DFT results

trigonal Mo1 S3 Te1 W1 (P3m1), -1.5% biaxial strain in the (0001) plane by PBE+D3(BJ) => hole mass (harmonic mean over directions) 1.007 m_e, energy relative to the unstrained cell 7.324 meV/atom, mean in-plane stress, positive in tension -4.114 GPa
monoclinic Ge1 S2 Sn1 (Cm) by revPBE => lowest optical phonon at the zone centre (negative if imaginary) 72.92 cm⁻¹
Nb3AlC2 (P63/mmc) by MACE-MPA-0 (machine-learned potential) => bulk modulus 218 GPa
rhombohedral Cd1 Hg1 Se1 Te1 (R3m) by PBE => volume 33 Å³/atom
orthorhombic barium titanium tin oxide Ba₂TiSnO₆ (Pmm2), -0.75% biaxial strain in the (001) plane by PBE => lattice constant a 4.067 Å, lattice constant b 8.079 Å, lattice constant c 4.208 Å, density 6.451 g/cm³, mean distance to the nearest neighbour 2.141 Å, shortest distance from Ti to its first shell of neighbours 1.816 Å
trigonal F1 Na2 P1 (P3), +1.5% uniaxial strain along [0001] by PBEsol => mean transverse strain -0.617 %
Al2S3 (R-3c) by PBE => elastic constant C33 178.4 GPa, elastic constant C44 48.09 GPa
zinc-blende AlP (F-43m), -3% biaxial strain in the (110) plane by PBE (remark: without LO-TO splitting) => highest zone-center phonon 452 cm-1 [experiment: unstrained AlP (F-43m): zone-centre TO phonon 13.2 THz]
monoclinic Ga1 N2 O1 P1 (Cm), +3% biaxial strain in the (001) plane, other dimensions held by HSE06@PBE => calculated band gap 4.5 eV
trigonal C3 Si2 W1 (P3m1) by TPSS => formation energy 0.1 eV/atom
orthorhombic hafnium titanium oxide HfTi₃O₈ (C222) by LDA => volume 12 Å³/atom
cryolite-type sodium hexafluoroscandate by PET-OMat-S (machine-learned potential) => volume 14 Å³/atom [experiment: volume 13.20 Å³/atom (diffraction)]
In3Ga2P5 (R3m), -4.5% biaxial strain in the (0001) plane, other dimensions held by LDA => hole mass (harmonic mean over directions) 0.196 m_e, energy relative to the unstrained cell 58.09 meV/atom, mean in-plane stress, positive in tension -9.983 GPa
monoclinic Ga1 Sb1 Se2 Te1 (Cm) by PBE+D3 => calculated band gap 0.0 eV
orthorhombic Bi1 Fe1 O6 Pb1 Ti1 (Imm2), +2% biaxial strain in the (001) plane by PBEsol => electron effective mass 1.43 m_e
orthorhombic B4 In2 P3 Sb3 (Amm2) by PET-OMat-S (machine-learned potential) (remark: doubtful: it includes the strain energy of another functional's geometry) => formation energy 0.3 eV/atom
orthorhombic RbOH (rubidium hydroxide) (Cmcm), +1.5% shear strain between [010] and [001] by r2SCAN => calculated band gap 3.8 eV
tetragonal cerium zirconium oxide Ce₃ZrO₈ (P4/mmm) by PBEsol => formation energy -3.5 eV/atom
HfZr2O6 (P-3m1), at 8 GPa by PBE => electron effective mass 0.88 m_e
trigonal Mg1 Pb2 Se2 Te1 (P-3m1), +2.4% uniaxial strain along [0001] by vdW-DF-C09 => calculated smallest direct gap 1.001 eV
VMoTe4 (P-6m2) by rev-vdW-DF2 => density 7.224 g/cm³, mean distance to the nearest neighbour 2.716 Å, lattice constant a 3.559 Å, lattice constant c 13.78 Å, mean distance from the V site to its 6 nearest neighbours 2.698 Å
trigonal chromium molybdenum nitride CrMoN₂ (P3m1), P3m1 order with 19% unlike pairs by MACE-MPA-0 (machine-learned potential) => formation energy -0.4 eV/atom
monoclinic scandium gallium aluminum nitride Sc₂GaAl₃N₆ (Cm) by PBEsol => formation energy -1.3 eV/atom
orthorhombic InSe (indium(II) selenide) (Pnnm) by PBEsol => density 6.315 g/cm³, mean distance to the nearest neighbour 2.646 Å, lattice constant a 4.451 Å, lattice constant b 11.08 Å, lattice constant c 4.133 Å, mean distance from the Se site to its 3 nearest neighbours 2.693 Å [experiment: InSe (phase not stated): density 5.55 g/cm³]